Calculated properties

Ni3Be2Zn [P4/mmm, no. 123] by r²SCAN, harmonic -> lowest zone-centre optical mode frequency calculated with r2SCAN (negative if imaginary) 139 cm⁻¹, r2SCAN maximum zone-center phonon frequency without the nonanalytic correction 527 cm⁻¹, ω_min at cell-doubling q-points (r2SCAN, negative if imaginary) 76 cm⁻¹, r²SCAN minimum phonon frequency (negative if imaginary, otherwise set to 0) 0 cm⁻¹, maximum phonon wavenumber at the r2SCAN level 527 cm⁻¹, centre of gravity of the r²SCAN vibrational density of states 296 cm⁻¹
NbSiB [Cmcm] by r²SCAN, harmonic -> lowest zone-centre optical mode frequency calculated with r2SCAN (negative if imaginary) 212 cm⁻¹, r2SCAN maximum zone-center phonon frequency without the nonanalytic correction 734 cm⁻¹, ω_min at cell-doubling q-points (r2SCAN, negative if imaginary) 129 cm⁻¹, r²SCAN minimum phonon frequency (negative if imaginary, otherwise set to 0) 0 cm⁻¹, maximum phonon wavenumber at the r2SCAN level 743 cm⁻¹, centre of gravity of the r²SCAN vibrational density of states 369 cm⁻¹
silicon ditelluride [P-3m1, no. 164] by r²SCAN+rVV10, harmonic -> lowest zone-centre optical mode frequency calculated with r2SCAN (negative if imaginary) 82 cm⁻¹, r2SCAN maximum zone-center phonon frequency without the nonanalytic correction 327 cm⁻¹, ω_min at cell-doubling q-points (r2SCAN, negative if imaginary) 20 cm⁻¹, r2SCAN+vdW most imaginary phonon frequency (negative, or 0 if there are no imaginary modes) 0 cm⁻¹, maximum phonon wavenumber at the r2SCAN level 332 cm⁻¹, centre of gravity of the r²SCAN vibrational density of states 145 cm⁻¹
h-magnesium oxide by r²SCAN, harmonic -> lowest zone-centre optical mode frequency calculated with r2SCAN (negative if imaginary) 300 cm⁻¹, r2SCAN maximum zone-center phonon frequency without the nonanalytic correction 553 cm⁻¹, ω_min at cell-doubling q-points (r2SCAN, negative if imaginary) 113 cm⁻¹, r²SCAN minimum phonon frequency (negative if imaginary, otherwise set to 0) 0 cm⁻¹, maximum phonon wavenumber at the r2SCAN level 718 cm⁻¹, centre of gravity of the r²SCAN vibrational density of states 407 cm⁻¹ [expt.: MgO (rocksalt, Fm-3m): highest zone-centre phonon 401 cm⁻¹ (powder, IR absorption)]
LaSc2CrTe6 [Cmc21, no. 36] by harmonic phonons (r²SCAN, with PBEsol+U's Born charges) -> lowest zone-centre optical mode frequency calculated with r2SCAN (negative if imaginary) 29 cm⁻¹, r2SCAN maximum zone-center phonon frequency without the nonanalytic correction 247 cm⁻¹, ω_min at cell-doubling q-points (r2SCAN, negative if imaginary) 20 cm⁻¹, r²SCAN minimum phonon frequency (negative if imaginary, otherwise set to 0) 0 cm⁻¹, maximum phonon wavenumber at the r2SCAN level 247 cm⁻¹, centre of gravity of the r²SCAN vibrational density of states 123 cm⁻¹
Rb2Ba2SbP [P-6m2], element: Ba by r²SCAN, harmonic -> lowest zone-centre optical mode frequency calculated with r2SCAN (negative if imaginary) -24 cm⁻¹, r2SCAN maximum zone-center phonon frequency without the nonanalytic correction 130 cm⁻¹, ω_min at cell-doubling q-points (r2SCAN, negative if imaginary) -31 cm⁻¹, r²SCAN minimum phonon frequency (negative if imaginary, otherwise set to 0) -31 cm⁻¹, maximum phonon wavenumber at the r2SCAN level 182 cm⁻¹
aluminum arsenate [Cmmm, no. 65] by r²SCAN, harmonic -> lowest zone-centre optical mode frequency calculated with r2SCAN (negative if imaginary) 182 cm⁻¹, r2SCAN maximum zone-center phonon frequency without the nonanalytic correction 855 cm⁻¹, ω_min at cell-doubling q-points (r2SCAN, negative if imaginary) 149 cm⁻¹, r²SCAN minimum phonon frequency (negative if imaginary, otherwise set to 0) 0 cm⁻¹, maximum phonon wavenumber at the r2SCAN level 928 cm⁻¹, centre of gravity of the r²SCAN vibrational density of states 489 cm⁻¹
Sr2LaBiAlO4 [P4/nmm, no. 129] by r²SCAN, harmonic -> lowest zone-centre optical mode frequency calculated with r2SCAN (negative if imaginary) 39 cm⁻¹, r2SCAN maximum zone-center phonon frequency without the nonanalytic correction 745 cm⁻¹, ω_min at cell-doubling q-points (r2SCAN, negative if imaginary) 21 cm⁻¹, maximum phonon wavenumber at the r2SCAN level 745 cm⁻¹
Hf3Si [Pm-3n, no. 223] by r²SCAN, harmonic -> lowest zone-centre optical mode frequency calculated with r2SCAN (negative if imaginary) 78 cm⁻¹, r2SCAN maximum zone-center phonon frequency without the nonanalytic correction 222 cm⁻¹, ω_min at cell-doubling q-points (r2SCAN, negative if imaginary) 48 cm⁻¹, r²SCAN minimum phonon frequency (negative if imaginary, otherwise set to 0) 0 cm⁻¹, maximum phonon wavenumber at the r2SCAN level 224 cm⁻¹, centre of gravity of the r²SCAN vibrational density of states 128 cm⁻¹
Li3TeF [Pm-3m, no. 221] by r²SCAN, harmonic -> lowest zone-centre optical mode frequency calculated with r2SCAN (negative if imaginary) 155 cm⁻¹, r2SCAN maximum zone-center phonon frequency without the nonanalytic correction 322 cm⁻¹, ω_min at cell-doubling q-points (r2SCAN, negative if imaginary) 74 cm⁻¹, r²SCAN minimum phonon frequency (negative if imaginary, otherwise set to 0) 0 cm⁻¹, maximum phonon wavenumber at the r2SCAN level 463 cm⁻¹, centre of gravity of the r²SCAN vibrational density of states 214 cm⁻¹
TiNi8Ga3 [P2/m, no. 10] by r²SCAN, harmonic -> lowest zone-centre optical mode frequency calculated with r2SCAN (negative if imaginary) 90 cm⁻¹, r2SCAN maximum zone-center phonon frequency without the nonanalytic correction 291 cm⁻¹, ω_min at cell-doubling q-points (r2SCAN, negative if imaginary) 49 cm⁻¹, r²SCAN minimum phonon frequency (negative if imaginary, otherwise set to 0) 0 cm⁻¹, maximum phonon wavenumber at the r2SCAN level 297 cm⁻¹, centre of gravity of the r²SCAN vibrational density of states 195 cm⁻¹
Ra2Pd2Au [Cmce, no. 64] by r²SCAN, harmonic -> lowest zone-centre optical mode frequency calculated with r2SCAN (negative if imaginary) 36 cm⁻¹, r2SCAN maximum zone-center phonon frequency without the nonanalytic correction 153 cm⁻¹, ω_min at cell-doubling q-points (r2SCAN, negative if imaginary) 22 cm⁻¹, r²SCAN minimum phonon frequency (negative if imaginary, otherwise set to 0) 0 cm⁻¹, maximum phonon wavenumber at the r2SCAN level 153 cm⁻¹, centre of gravity of the r²SCAN vibrational density of states 73 cm⁻¹
Ba3La(BO3)3 [R-3, no. 148] by r²SCAN, harmonic -> lowest zone-centre optical mode frequency calculated with r2SCAN (negative if imaginary) 43 cm⁻¹, r2SCAN maximum zone-center phonon frequency without the nonanalytic correction 1283 cm⁻¹, ω_min at cell-doubling q-points (r2SCAN, negative if imaginary) 37 cm⁻¹, r²SCAN minimum phonon frequency (negative if imaginary, otherwise set to 0) 0 cm⁻¹, maximum phonon wavenumber at the r2SCAN level 1323 cm⁻¹, centre of gravity of the r²SCAN vibrational density of states 433 cm⁻¹
ScAlTiO5 [Pnma] by r²SCAN, harmonic -> lowest zone-centre optical mode frequency calculated with r2SCAN (negative if imaginary) 96 cm⁻¹, r2SCAN maximum zone-center phonon frequency without the nonanalytic correction 938 cm⁻¹, ω_min at cell-doubling q-points (r2SCAN, negative if imaginary) 63 cm⁻¹, r²SCAN minimum phonon frequency (negative if imaginary, otherwise set to 0) 0 cm⁻¹, maximum phonon wavenumber at the r2SCAN level 949 cm⁻¹, centre of gravity of the r²SCAN vibrational density of states 417 cm⁻¹
Pb2Be4O7 [P63mc] by r²SCAN, harmonic -> lowest zone-centre optical mode frequency calculated with r2SCAN (negative if imaginary) 35 cm⁻¹, r2SCAN maximum zone-center phonon frequency without the nonanalytic correction 895 cm⁻¹, ω_min at cell-doubling q-points (r2SCAN, negative if imaginary) 26 cm⁻¹, r²SCAN minimum phonon frequency (negative if imaginary, otherwise set to 0) 0 cm⁻¹, maximum phonon wavenumber at the r2SCAN level 911 cm⁻¹, centre of gravity of the r²SCAN vibrational density of states 463 cm⁻¹
BaGe4O9 [P321] by r²SCAN, harmonic -> lowest zone-centre optical mode frequency calculated with r2SCAN (negative if imaginary) 52 cm⁻¹, r2SCAN maximum zone-center phonon frequency without the nonanalytic correction 901 cm⁻¹, ω_min at cell-doubling q-points (r2SCAN, negative if imaginary) 38 cm⁻¹, r²SCAN minimum phonon frequency (negative if imaginary, otherwise set to 0) 0 cm⁻¹, maximum phonon wavenumber at the r2SCAN level 921 cm⁻¹, centre of gravity of the r²SCAN vibrational density of states 405 cm⁻¹
Na2N [Immm, no. 71] by r²SCAN+rVV10, harmonic -> lowest zone-centre optical mode frequency calculated with r2SCAN (negative if imaginary) -201 cm⁻¹, r2SCAN maximum zone-center phonon frequency without the nonanalytic correction 2185 cm⁻¹, ω_min at cell-doubling q-points (r2SCAN, negative if imaginary) -303 cm⁻¹, r2SCAN+vdW most imaginary phonon frequency (negative, or 0 if there are no imaginary modes) -303 cm⁻¹, maximum phonon wavenumber at the r2SCAN level 2186 cm⁻¹
sodium hexafluorohafnate [P-62m, no. 189] by r²SCAN, harmonic -> lowest zone-centre optical mode frequency calculated with r2SCAN (negative if imaginary) 64 cm⁻¹, r2SCAN maximum zone-center phonon frequency without the nonanalytic correction 519 cm⁻¹, ω_min at cell-doubling q-points (r2SCAN, negative if imaginary) 52 cm⁻¹, r²SCAN minimum phonon frequency (negative if imaginary, otherwise set to 0) 0 cm⁻¹, maximum phonon wavenumber at the r2SCAN level 522 cm⁻¹, centre of gravity of the r²SCAN vibrational density of states 274 cm⁻¹
NaLaZn2O4 [P21/c] by r²SCAN, harmonic -> lowest zone-centre optical mode frequency calculated with r2SCAN (negative if imaginary) -9 cm⁻¹, r2SCAN maximum zone-center phonon frequency without the nonanalytic correction 586 cm⁻¹, ω_min at cell-doubling q-points (r2SCAN, negative if imaginary) 22 cm⁻¹, maximum phonon wavenumber at the r2SCAN level 592 cm⁻¹
Sr2B6O11 [P2/c] by r²SCAN+rVV10, harmonic -> lowest zone-centre optical mode frequency calculated with r2SCAN (negative if imaginary) 20 cm⁻¹, r2SCAN maximum zone-center phonon frequency without the nonanalytic correction 1560 cm⁻¹, ω_min at cell-doubling q-points (r2SCAN, negative if imaginary) 12 cm⁻¹, r²SCAN minimum phonon frequency (negative if imaginary, otherwise set to 0) 0 cm⁻¹, maximum phonon wavenumber at the r2SCAN level 1599 cm⁻¹, centre of gravity of the r²SCAN vibrational density of states 612 cm⁻¹
Sr6Mg23Cd [Fm-3m, no. 225] by r²SCAN, harmonic -> lowest zone-centre optical mode frequency calculated with r2SCAN (negative if imaginary) 29 cm⁻¹, r2SCAN maximum zone-center phonon frequency without the nonanalytic correction 265 cm⁻¹, ω_min at cell-doubling q-points (r2SCAN, negative if imaginary) 11 cm⁻¹, r²SCAN minimum phonon frequency (negative if imaginary, otherwise set to 0) 0 cm⁻¹, maximum phonon wavenumber at the r2SCAN level 265 cm⁻¹, centre of gravity of the r²SCAN vibrational density of states 150 cm⁻¹
SrCu2SiTe4 [I-42m], element: Cu by r²SCAN+rVV10, harmonic -> lowest zone-centre optical mode frequency calculated with r2SCAN (negative if imaginary) 21 cm⁻¹, r2SCAN maximum zone-center phonon frequency without the nonanalytic correction 361 cm⁻¹, ω_min at cell-doubling q-points (r2SCAN, negative if imaginary) 29 cm⁻¹, r²SCAN minimum phonon frequency (negative if imaginary, otherwise set to 0) 0 cm⁻¹, maximum phonon wavenumber at the r2SCAN level 374 cm⁻¹, centre of gravity of the r²SCAN vibrational density of states 125 cm⁻¹
Li2NiIn2O5 [C2/c, no. 15] by harmonic phonons (r²SCAN, with PBEsol+U's Born charges) -> lowest zone-centre optical mode frequency calculated with r2SCAN (negative if imaginary) 93 cm⁻¹, r2SCAN maximum zone-center phonon frequency without the nonanalytic correction 651 cm⁻¹, ω_min at cell-doubling q-points (r2SCAN, negative if imaginary) 64 cm⁻¹, r²SCAN minimum phonon frequency (negative if imaginary, otherwise set to 0) 0 cm⁻¹, maximum phonon wavenumber at the r2SCAN level 660 cm⁻¹, centre of gravity of the r²SCAN vibrational density of states 313 cm⁻¹
Ca7YPd8 [Pm-3m, no. 221] by r²SCAN, harmonic -> lowest zone-centre optical mode frequency calculated with r2SCAN (negative if imaginary) 41 cm⁻¹, r2SCAN maximum zone-center phonon frequency without the nonanalytic correction 243 cm⁻¹, ω_min at cell-doubling q-points (r2SCAN, negative if imaginary) 38 cm⁻¹, r²SCAN minimum phonon frequency (negative if imaginary, otherwise set to 0) 0 cm⁻¹, maximum phonon wavenumber at the r2SCAN level 243 cm⁻¹, centre of gravity of the r²SCAN vibrational density of states 119 cm⁻¹
Ca3MgNi8O16 [Pm, no. 6] by r²SCAN, harmonic -> lowest zone-centre optical mode frequency calculated with r2SCAN (negative if imaginary) 44 cm⁻¹, r2SCAN maximum zone-center phonon frequency without the nonanalytic correction 612 cm⁻¹, ω_min at cell-doubling q-points (r2SCAN, negative if imaginary) 22 cm⁻¹, r²SCAN minimum phonon frequency (negative if imaginary, otherwise set to 0) -198 cm⁻¹, maximum phonon wavenumber at the r2SCAN level 612 cm⁻¹
Tm3O4F [R-3m, no. 166] by r²SCAN, harmonic -> lowest zone-centre optical mode frequency calculated with r2SCAN (negative if imaginary) 53 cm⁻¹, r2SCAN maximum zone-center phonon frequency without the nonanalytic correction 569 cm⁻¹, ω_min at cell-doubling q-points (r2SCAN, negative if imaginary) 29 cm⁻¹, r²SCAN minimum phonon frequency (negative if imaginary, otherwise set to 0) 0 cm⁻¹, maximum phonon wavenumber at the r2SCAN level 631 cm⁻¹, centre of gravity of the r²SCAN vibrational density of states 307 cm⁻¹
NaTl2BiF6 [P21/c, no. 14], element: F by r²SCAN, harmonic -> lowest zone-centre optical mode frequency calculated with r2SCAN (negative if imaginary) -41 cm⁻¹, r2SCAN maximum zone-center phonon frequency without the nonanalytic correction 447 cm⁻¹, ω_min at cell-doubling q-points (r2SCAN, negative if imaginary) -59 cm⁻¹, r²SCAN minimum phonon frequency (negative if imaginary, otherwise set to 0) -59 cm⁻¹, maximum phonon wavenumber at the r2SCAN level 447 cm⁻¹
Na6Ho8O12(O2)3 [P21/c, no. 14] by r²SCAN, harmonic -> lowest zone-centre optical mode frequency calculated with r2SCAN (negative if imaginary) 35 cm⁻¹, r2SCAN maximum zone-center phonon frequency without the nonanalytic correction 884 cm⁻¹, ω_min at cell-doubling q-points (r2SCAN, negative if imaginary) 16 cm⁻¹, r²SCAN minimum phonon frequency (negative if imaginary, otherwise set to 0) 0 cm⁻¹, maximum phonon wavenumber at the r2SCAN level 884 cm⁻¹, centre of gravity of the r²SCAN vibrational density of states 294 cm⁻¹
MgBe4Se5 [I-4, no. 82], element: Mg by r²SCAN+rVV10, harmonic -> lowest zone-centre optical mode frequency calculated with r2SCAN (negative if imaginary) 119 cm⁻¹, r2SCAN maximum zone-center phonon frequency without the nonanalytic correction 535 cm⁻¹, ω_min at cell-doubling q-points (r2SCAN, negative if imaginary) 74 cm⁻¹, r²SCAN minimum phonon frequency (negative if imaginary, otherwise set to 0) 0 cm⁻¹, maximum phonon wavenumber at the r2SCAN level 571 cm⁻¹, centre of gravity of the r²SCAN vibrational density of states 293 cm⁻¹
MgSnO2F2 [Pmma], element: Sn by r²SCAN, harmonic -> lowest zone-centre optical mode frequency calculated with r2SCAN (negative if imaginary) 30 cm⁻¹, r2SCAN maximum zone-center phonon frequency without the nonanalytic correction 787 cm⁻¹, ω_min at cell-doubling q-points (r2SCAN, negative if imaginary) 12 cm⁻¹, r²SCAN minimum phonon frequency (negative if imaginary, otherwise set to 0) 0 cm⁻¹, maximum phonon wavenumber at the r2SCAN level 792 cm⁻¹, centre of gravity of the r²SCAN vibrational density of states 350 cm⁻¹
Ti2Fe2Ir2ZnSi [R-3m], element: Zn by r²SCAN, harmonic -> lowest zone-centre optical mode frequency calculated with r2SCAN (negative if imaginary) 133 cm⁻¹, r2SCAN maximum zone-center phonon frequency without the nonanalytic correction 388 cm⁻¹, ω_min at cell-doubling q-points (r2SCAN, negative if imaginary) 71 cm⁻¹, r²SCAN minimum phonon frequency (negative if imaginary, otherwise set to 0) 0 cm⁻¹, maximum phonon wavenumber at the r2SCAN level 429 cm⁻¹, centre of gravity of the r²SCAN vibrational density of states 230 cm⁻¹
CaRhIr [Cmcm, no. 63] by r²SCAN, harmonic -> lowest zone-centre optical mode frequency calculated with r2SCAN (negative if imaginary) 65 cm⁻¹, r2SCAN maximum zone-center phonon frequency without the nonanalytic correction 248 cm⁻¹, ω_min at cell-doubling q-points (r2SCAN, negative if imaginary) 40 cm⁻¹, r²SCAN minimum phonon frequency (negative if imaginary, otherwise set to 0) 0 cm⁻¹, maximum phonon wavenumber at the r2SCAN level 253 cm⁻¹, centre of gravity of the r²SCAN vibrational density of states 154 cm⁻¹